Simulation summary

## ThRuBi (F-43m)
phonons alone in PBEsol, at 300 K results
electron mean free path at room temperature: 0.9 nm

## LaAgSe2 (P21/c), gap: HSE06, wavelength: 589, thickness: 500
r2SCAN with independent particles and HSE06's gap, where absorption reaches 1 per μm results
photon energy at which the absorption coefficient reaches 1 μm⁻¹: 1.89 eV

## monoclinic GePoO₄ (P2/c, No. 13)
DFT (r2SCAN) results
mass density: 8.23 g/cm3
cohesive energy (E_coh): 4.29 eV per atom

## tetragonal RhPt (P4/mmm, No. 123)
time-dependent r2SCAN results
energy loss at the strongest EEL peak by time-dependent density functional theory: 33.8 eV

## Na3TbCl6 (R-3)
DFT (r2SCAN) results
compression modulus: 17 GPa

## Cu3Au-type PtCu₃
r2SCAN+rVV10 results
spectral width of the hyperbolic region: 0.00 eV
C*_ab: 5
L* value: 83
colour coordinate a*: 1
CIE b*: 5
plasma energy (minimum over polarisation directions): 6.84 eV

## rhombohedral IrBO₃ (R3̄c, No. 167)
hybrid DFT (HSE06) results
calculated minimum vertical gap between the valence and conduction bands: 3.56 eV

## orthorhombic HfTiF₈ (Cmmm, No. 65)
r2SCAN, of the electrons alone, at long wavelengths results
n_max − n_min: 0.052
n: 1.625

## hexagonal Mo₄P₃Se (P6̄m2, No. 187)
DFT (r2SCAN) results
mean atomic volume: 15.0 Å³/atom

## orthorhombic Fr₂SnBi₂ (Cccm, No. 66)
hybrid DFT (HSE06) results
calculated minimum vertical gap between the valence and conduction bands: 0.58 eV

## trigonal ThAuSn (P3m1, No. 156)
DFT (r2SCAN) results
electron-phonon resistivity at 300 K: 48.5 μΩ-cm

## La2Cu2Cd (P4/mbm)
DFT (r2SCAN) results
total magnetic moment per atom: 0.00 Bohr magnetons per atom

## tetragonal BaPb₂F₆ (I4/mmm, No. 139)
DFT (r2SCAN) results
static relative permittivity: 30.4

## Rb2KBi (P63/mmc)
r2SCAN+rVV10 results
mean atomic volume: 48.0 Å³/atom

## orthorhombic ErGa₂ (Imma, No. 74)
a learned potential, Reuss's bound at 300 K, on a structure that the potential relaxed and DFT didn't results
bulk modulus in the Reuss approximation at room temperature computed with a machine-learned force field: 78.2 GPa

## rhombohedral Li₂YReO₆ (R3, No. 146)
DFT (r2SCAN) results
remark: without LO-TO splitting
top zone-centre optical mode: 863 cm-1

## In2TiF6 (P63mc)
G0W0@r2SCAN (with r2SCAN's spin-orbit coupling added) results
calculated G0W0+SOC direct band gap: 5.25 eV
calculated difference between the direct and fundamental band gaps (G0W0+SOC): 0.06 eV

## tetragonal Cu₂ZnHfTe₄ (P4̄2m, No. 111)
hybrid DFT (HSE06) results
calculated minimum vertical gap between the valence and conduction bands: 2.38 eV

## rhombohedral ZnInAlO₄ (R3m, No. 160)
DFT (r2SCAN) results
total magnetic moment per atom: 0.00 Bohr magnetons per atom

## NbBe2 (Fd-3m)
linear response in PBEsol results
λ: 0.33

## cubic LiBeGe (F4̄3m, No. 216)
linear response in PBEsol results
λ: 0.56

## tetragonal NaTlS (P4/nmm, No. 129)
r2SCAN+rVV10 results
mean atomic volume: 24.8 Å³/atom

## orthorhombic NbPd₂ (Immm, No. 71)
r2SCAN+rVV10 results
mass density: 10.98 g/cm3
energy above the convex hull of competing phases: -37 meV atom⁻¹
cohesive energy (E_coh): 5.66 eV per atom
DOS at the Fermi level: 0.58 per eV per atom

## orthorhombic LiBaCl₃ (Imma, No. 74)
DFT (r2SCAN) results
electronic contribution to the dielectric constant: 3.07
min ω_opt(Γ): 19 cm-1
maximum zone-center phonon frequency with LO-TO splitting: 335 cm-1
mean wavenumber of the polar vibrational modes: 71 cm-1

## rhombohedral SrSnO₃ (R3̄, No. 148)
r2SCAN+rVV10 results
mean atomic volume: 14.6 Å³/atom
expt.: SrSnO3 (Pnma): volume 13.13 Å³/atom (diffraction)

## monoclinic Sr₂(SeO₃)(TeO₃) (P2₁/m, No. 11)
DFT (r2SCAN) results
formation energy per atom: -2.06 eV per atom

## ε-VO(PO₄) (Cc, No. 9)
at 0 K, r2SCAN results
largest component of the clamped Pockels tensor: 10.64 pm/V
maximum clamped electro-optic figure of merit n³r: 88.8 pm/V
maximum clamped n³r/ε (ε along the applied field): 7.68 pm/V

## SrTh2N2F4 (I4/mmm)
r2SCAN+rVV10 results
frequency of the lowest-lying optical mode: 79 cm-1
maximum zone-center phonon frequency with LO-TO splitting: 645 cm-1
total hyperbolic bandwidth: 419 cm-1

## M-type YTaO₄
r2SCAN+rVV10 results
frequency of the lowest-lying optical mode: 117 cm-1
maximum zone-center phonon frequency with LO-TO splitting: 839 cm-1
total hyperbolic bandwidth: 549 cm-1
lowest polar phonon frequency: 166 cm-1

## orthorhombic La₃Te₄Br (Pnma, No. 62)
r2SCAN, at 300 K with vibrations results
mean atomic volume at room temperature (r²SCAN, lattice vibrations included): 34.95 Å³/atom

## orthorhombic YbSnGe (Cmcm, No. 63)
DFT (r2SCAN) results
total magnetic moment per atom: 0.00 Bohr magnetons per atom

## AgVO3 (R3c)
DFT (r2SCAN) results
static relative permittivity: 17.3